Computed values

Compound  Space group  Case  experimental value  Method  Remark  Result
Nb2MoAu2  I4/mmm  -  -  optB88-vdW  -  mean density of states in a window of roughly ±0.2 eV centred on E_F 0.552 states/eV per atom
phi-AgIn2  I4/mcm, no. 140  -0.75% strain applied along the [001] axis  -  DFT (LDA)  -  mean density of states in a window of roughly ±0.2 eV centred on E_F 0.384 states/eV per atom
CoPtAs  P4/nmm, no. 129  -  -  hybrid DFT (HSE06)  -  mean density of states in a window of roughly ±0.2 eV centred on E_F 0.188 states/eV per atom
Hf4ZrRh  P4/mmm, no. 123  +1% strain applied along the [001] axis  -  r2SCAN-L  -  mean density of states in a window of roughly ±0.2 eV centred on E_F 1.000 states/eV per atom; strain energy 0.267 meV per atom; uniaxial stress (tension positive) 0.776 GPa
bcc cobalt  -  -  Co (Im-3m): ordered moment 1.7 μB (film, for Co)  DFT (LDA)  -  mean density of states in a window of roughly ±0.2 eV centred on E_F 1.548 states/eV per atom; mean Fermi velocity ⟨v_F⟩ 2.980 10⁵ m/s; spin polarisation in the vicinity of the Fermi level -80.50 %; maximum site-projected spin moment 1.673 μ_B; E − E(Pm-3n) 14.66 meV per atom
Sc3NiGa3Ge2  P-62m, no. 189  -  -  SG4  -  mean density of states in a window of roughly ±0.2 eV centred on E_F 0.508 states/eV per atom
ZrTa2C3  Immm, no. 71  -  -  rev-vdW-DF2  -  mean density of states in a window of roughly ±0.2 eV centred on E_F 0.291 states/eV per atom
TiNbSe  P4/nmm, no. 129  -  -  HSE06+D3(BJ)  -  mean density of states in a window of roughly ±0.2 eV centred on E_F 0.389 states/eV per atom
MnNi5Fe2  I4/mmm, no. 139  biaxial ε_∥ = -1%, (001) plane  -  DFT (r2SCAN)  -  mean density of states in a window of roughly ±0.2 eV centred on E_F 0.492 states/eV per atom; spin polarisation in the vicinity of the Fermi level -48.12 %; maximum site-projected spin moment 3.526 μ_B
FeCo4Ni2Pd  Pm, no. 6  -  -  DFT (r2SCAN)  -  mean density of states in a window of roughly ±0.2 eV centred on E_F 0.818 states/eV per atom; spin polarisation in the vicinity of the Fermi level -65.91 %; maximum site-projected spin moment 3.011 μ_B
BaIrIn2  Cmcm  at 1 GPa  -  DFT (r2SCAN)  -  mean density of states in a window of roughly ±0.2 eV centred on E_F 0.459 states/eV per atom
MgTaCo2  Fm-3m, no. 225  -  -  HSEsol  -  mean density of states in a window of roughly ±0.2 eV centred on E_F 0.275 states/eV per atom; spin polarisation in the vicinity of the Fermi level 55.63 %; maximum site-projected spin moment 1.107 μ_B
Ni3Ga  I4/mmm, no. 139  -0.75% strain applied along the [110] axis  -  SOGGA11  doubtful: the average over energy may be far from the value at the Fermi level itself, and can even change the other way  mean density of states in a window of roughly ±0.2 eV centred on E_F 1.554 states/eV per atom
CoIrGe2  P21  -  -  optB88-vdW  -  mean density of states in a window of roughly ±0.2 eV centred on E_F 0.381 states/eV per atom
Ti2Ni3Cu3  R32  -  -  LDA (VWN)  -  mean density of states in a window of roughly ±0.2 eV centred on E_F 0.501 states/eV per atom
La3Li2Sn2  Immm, no. 71  (001) in-plane biaxial strain of +2.4%, no out-of-plane cell relaxation  -  DFT-PBEsol  -  mean density of states in a window of roughly ±0.2 eV centred on E_F 1.031 states/eV per atom; strain energy 9.099 meV per atom; average in-plane normal stress (+ tensile, − compressive) 2.170 GPa